DFT results

Compound	Symmetry	Case	Theory	Remark	Result	experiment
Cu2Mo3Se4	#2	-	RPBE	-	adsorption energy of O by RPBE 1.07 eV; adsorption energy of CO by RPBE -1.02 eV; adsorption energy of O less that of CO by RPBE 2.09 eV	-
Ti8GeO3(CO3)15	#1	-	r²SCANh	-	computed band gap 3.39 eV	-
dicalcium germanate (Ca2GeO4)	#55	-	r²SCAN+rVV10	-	computed least direct gap 3.60 eV	-
CuBS2	#122	-	QSGW	-	least direct gap by QSGW 3.14 eV	optical gap 3.61 eV (at an unstated temperature, by diffuse reflectance, on a powder)
Ba24NiHf5O36	#147	-	r²SCAN	-	magnetic moment 0.00 μB per atom	-
Ca7CrZr4O16	#8	-	r²SCAN	-	volume 13.1 Å³ per atom	-
ScPd15Cu4	#123	-	r²SCAN	-	magnetic moment 0.00 μB per atom	-
Suzuki phase Na6CdCl8	-	-	r²SCAN+rVV10	-	volume 22.9 Å³ per atom	-
Ce2Ni3Ru3B4	#10	-	r²SCAN	-	shear modulus 120 GPa; Young's modulus 302 GPa	-
Mn2Fe3Ge	#194	(10-12) slab	r²SCAN	-	work function 3.88 eV	-
Rb2ZrTe3	#14	-	HSE06	-	computed least direct gap 0.84 eV; computed band gap with spin-orbit coupling 0.71 eV	-
Sr2DyRuO6	C2/m	-	HSE06	4f levels left out	computed least direct gap 2.53 eV	-
cubic disodium molybdate	-	-	r²SCAN	-	volume 13.2 Å³ per atom	volume 13.50 Å³/atom (298 K, diffraction)
B2 NiGa	-	(110) slab	the study of adsorption in HSE06+D4 (starting from r²SCAN's structures)	-	adsorption energy of H by HSE06+D4 -0.27 eV; adsorption energy of N by HSE06+D4 1.16 eV; adsorption energy of H less that of N by HSE06+D4 -1.43 eV	-
zinc telluride (ZnTe)	#216	-	HSE06	-	magnetic moment 0.00 μB per atom	-
Gd2Zn	#139	-	r²SCAN	-	bulk modulus 49 GPa	-
LuWO4	#13	-	r²SCAN	-	computed band gap 0.46 eV	-
Ba2Sc2O5	#55	-	G0W0 with the Bethe-Salpeter equation (from r²SCAN)	estimated for the indirect exciton, with the direct one at 4.04 eV	computed optical gap by G0W0 and the Bethe-Salpeter equation 3.91 eV	-
La2PtGe	#11	-	r²SCAN+rVV10	-	magnetic moment 0.00 μB per atom	-
BaLaAgSe3	Cmcm	(130) surface	r²SCAN+rVV10	-	surface energy 0.58 J/m²	-
SrRh4Bi12	#204	-	r²SCAN+rVV10	-	volume 27.2 Å³ per atom	-
FeVMoO7	#2	-	r²SCAN+U, with faces that a learned potential relaxed and DFT didn't	-	formation energy of a 5 nm particle, from slabs that a learned potential relaxed and DFT didn't -1.940 eV per atom	-
Fe4RhGa2	#166	(01-15) slab	r²SCAN	-	work function 3.90 eV	-
Ta4NbC4	#87	(310) slab	r²SCAN	-	work function 3.66 eV	-
LuMg4Al3Cr4S16	#10	(110) slab	r²SCAN	-	surface energy 0.68 J/m²	-
ordered Cd0.875Zn0.125Te	#216	Cd-site Li	a hydrogen-like model (on r²SCAN+rVV10's band mass)	a hydrogen-like estimate	defect's acceptor level, above the valence-band top 0.08 eV; defect's deepest level, from the nearer band edge 0.08 eV	-
ScTa2S6	#12	-	r²SCAN+rVV10	-	formation energy -1.41 eV per atom	-
Y2GaCrO6	#14	-	r²SCAN	-	bulk modulus 205 GPa	-
BaMoSiO6	#70	-	HSE06	-	computed least direct gap 4.39 eV; computed band gap with spin-orbit coupling 4.36 eV; density 4.31 g/cm³; energy above competing phases 130 meV/atom	-
GaS	Pnnm	-	r²SCAN	-	magnetic moment 0.00 μB per atom	-
ordered Hg0.5Cd0.5O	#12	(11-1) slab	r²SCAN+rVV10	-	ionization energy 5.48 eV	-
Mg2Ta2O7	#14	-	HSE06	-	computed least direct gap 6.04 eV	-